Calculated properties

DFT-r2SCAN predicts that a neutral indium vacancy in monoclinic Na$_{4}$CaPbIn$_{2}$SeS$_{7}$ in Pm, monoclinic has a total magnetic moment difference (cell with one vacancy minus perfect cell) of 0.00 Bohr magnetons.
DFT-r2SCAN predicts that tetragonal Li-Sc-Zn compound LiSc$_{4}$Zn$_{3}$ in I4/mmm, tetragonal has a shear modulus of elasticity of 43 GPa and a modulus of elasticity of 106 GPa.
r2SCAN+rVV10 predicts that tetragonal lithium indium diselenide in P$\bar{4}$m2, tetragonal has a volume per atom of 25.7 Å³ per atom.
r2SCAN+rVV10 predicts that rhombohedral palladium molybdenum sulfide (PdMo$_{13}$S$_{26}$) in R3, rhombohedral has a mass per unit volume of 4.90 g/cc, an energy relative to competing phases of 27 meV atom⁻¹ and a cohesive energy (E$_{coh}$) of 5.00 eV atom⁻¹.
DFT-r2SCAN predicts that orthorhombic ordered Ge$_{0.5}$Si$_{0.5}$B$_{3}$ in Imma, orthorhombic has a mass per unit volume of 3.31 g/cc, an energy relative to competing phases of -2 meV atom⁻¹ and a cohesive energy (E$_{coh}$) of 5.72 eV atom⁻¹.
r2SCAN+rVV10 gives monoclinic CrSiTeO$_{8}$ in P2$_{1}$/c, monoclinic a total magnetic moment per atom of 0.00 μB per atom.
DFT-r2SCAN predicts that triclinic Na$_{2}$Y$_{14}$IrO$_{14}$I$_{14}$Br$_{5}$ in P$\bar{1}$, triclinic has a total magnetic moment per atom of 0.00 μB per atom.
DFT-r2SCAN predicts that a (100)-oriented surface of orthorhombic strontium rhodium oxide (SrRh$_{2}$O$_{4}$) in Pnma, orthorhombic (remark: may be polar) has an E$_{surf}$ of 1.56 J/m^2.
DFT-HSE06 predicts that orthorhombic magnesium mercury arsenide (Mg$_{2}$HgAs$_{2}$) in Ibca, orthorhombic has a calculated minimum direct band gap of 0.83 eV and a calculated E$_{g}$ (with SOC) of 0.56 eV.
DFT-r2SCAN gives triclinic bismuth hafnium zirconium oxide (BiHf$_{4}$Zr$_{3}$O$_{16}$) in P1, triclinic a mass per unit volume of 8.70 g/cc, an energy relative to competing phases of 48 meV atom⁻¹ and a cohesive energy (E$_{coh}$) of 7.15 eV atom⁻¹.
DFT-r2SCAN predicts that a (01$\bar{1}$3)-oriented surface of trigonal silver aluminum carbide (Ag$_{2}$Al$_{3}$C) in P$\bar{3}$m1, trigonal has an E$_{surf}$ of 0.97 J/m^2.
HSEsol gives tetragonal La$_{2}$Lu$_{10}$Mg$_{9}$Ga$_{4}$Ge$_{5}$Ta$_{2}$O$_{48}$ in I$\bar{4}$, tetragonal a total magnetic moment per atom of 0.00 μB per atom.
DFT-r2SCAN predicts that monoclinic Cr-Fe-Pt compound CrFe$_{2}$Pt$_{4}$ in C2/m, monoclinic has an E$_{f}$ of -0.36 eV atom⁻¹.
r2SCAN+U gives orthorhombic lithium copper oxide (LiCuO$_{2}$) in Cmcm, orthorhombic a K$_{0}$ of 95 GPa.
DFT-HSE06 predicts that ZnInSbTe in Pmn21 has a calculated minimum direct band gap of 1.08 eV.
DFT-r2SCAN predicts that a (0001)-oriented surface of hexagonal Ag-Al compound Ag$_{5}$Al in P$\bar{6}$2m, hexagonal has an E$_{surf}$ of 0.97 J/m^2.
the study of a defect (r2SCAN, against HSE06's band edges, with one trapped carrier's self-interaction removed) predicts that P on S's site in Be3SeS2 in Cmc21 has a formation energy of the defect with the Fermi level at mid-gap, under growth conditions that favour it of 0.37 eV.
DFT-r2SCAN predicts that rhombohedral hafnium titanium silicide (Hf$_{18}$Ti$_{19}$Si$_{17}$) in R3m, rhombohedral has a K$_{0}$ of 146 GPa.
r2SCAN+rVV10 predicts that rhombohedral LaAg$_{3}$Sb$_{2}$S$_{6}$ in R3, rhombohedral has a shear modulus of elasticity of 9 GPa and a modulus of elasticity of 25 GPa.
r2SCAN+rVV10 predicts that tetragonal copper magnesium tin telluride (Cu$_{2}$MgSnTe$_{4}$) in I$\bar{4}$2m, tetragonal has a volume per atom of 29.5 Å³ per atom.
DFT-r2SCAN predicts that trigonal LiZr$_{3}$Cd$_{3}$TlB$_{4}$ in P3m1, trigonal has a K$_{0}$ of 87 GPa.
DFT-HSE06 predicts that LaBi2O4Cl in P4/mmm has a calculated bandgap of 2.20 eV. Experiment gives LaBi2O4Cl (P21/c) a band gap of 2.79 eV (powder, optical absorption edge).
r2SCAN+rVV10 gives rhombohedral barium magnesium telluride (BaMgTe$_{2}$) in R$\bar{3}$m, rhombohedral an E$_{f}$ of -1.48 eV atom⁻¹.
DFT-HSE06 predicts that Zr3Ge2O10 in I41/a has a calculated bandgap of 5.65 eV.